crystal	symmetry	system	experimental value	functional	average volume per atom [Å3/atom]
Sr3AsSb	Pm-3m, #221	-	-	PET-OMat-S (machine-learned potential)	40
Ca5OSe4	I4/mmm, #139	external pressure of 8 GPa	-	optB88-vdW	21
BaSr3	Fm-3m	-	-	PBE+SOC	56
Ge2Sc2STe4	Cm	-	-	GGA-PBEsol	27
Na2CaH2Cl2	P4/mmm, #123	-	-	r2SCAN+rVV10	23
β-Ge3N4	P63/m	-	-	SevenNet-0 (machine-learned potential)	13
intermetallic TaNbGa6	P4/mmm, #123	-	-	GGA-PBEsol	16
In3As2Sb	P3m1, #156	-	-	PBE+D3(BJ)	31
MgZn4O5	R3m	-	-	DFT-LDA	11
In3GaN3As	Pm, #6	-	-	r²SCAN	17
hafnium tungsten titanium oxide (HfW2TiO8)	Cmmm, #65	uniaxially strained by +0.5% along [001]	-	r²SCAN	11
Zn3PBi	Pmm2, #25	(001) in-plane biaxial strain of +0.8%	-	MACE-MPA-0 (machine-learned potential)	23
B2Nb2SO7	Cm, #8	-	-	PET-OMat-S (machine-learned potential)	10
half-Heusler MgAuSn	-	-	volume = 21.95 Å³/atom (diffraction)	PW91	23
elpasolite Na2LiAlH6	-	uniaxially strained by -1% along [110]	-	GGA-PBEsol	10
TiCu	P-6m2	at 4.5 GPa	TiCu (P4/mmm) at ambient pressure: volume = 14.08 Å³/atom (diffraction)	MACE-MPA-0 (machine-learned potential)	14
In2Ga3AlSb6	Cm	-	-	r²SCAN	31
CuPt-ordered In2PAs	-	uniaxially strained by -1% along [0001]	-	PET-MAD-S 1.6+D3(BJ) (machine-learned potential)	27
GeSiO4	C2, #5	-	-	GGA-PBEsol	16
tungsten molybdenum sulfide (WMoS4)	Cc, #9	-	-	rev-vdW-DF2	18
AlBN2	Amm2, #38	-	-	rVV10	11
HfZrGe2O8	I-4	-	-	GGA-PBEsol	10
SnSi4Ge5	R3m, #160	-	-	GGA-PBEsol	23
tin lead germanide (SnPb2Ge3)	I-4m2, #119	-	-	GGA-PBE	32